- ScNbMnFe intermetallic in P-43m: r2SCAN meta-GGA (remark: doubtful: it includes the strain energy of another functional's geometry) formation energy 0.15 eV per atom
- C12H14Cl2N2O8 in P-1, at 3 GPa: HSE06+D3 volume 8.8 Å³ per atom; vs experiment: C12H14Cl2N2O8 (P-1) at ambient pressure: volume = 10.17 Å³/atom (120 K, diffraction)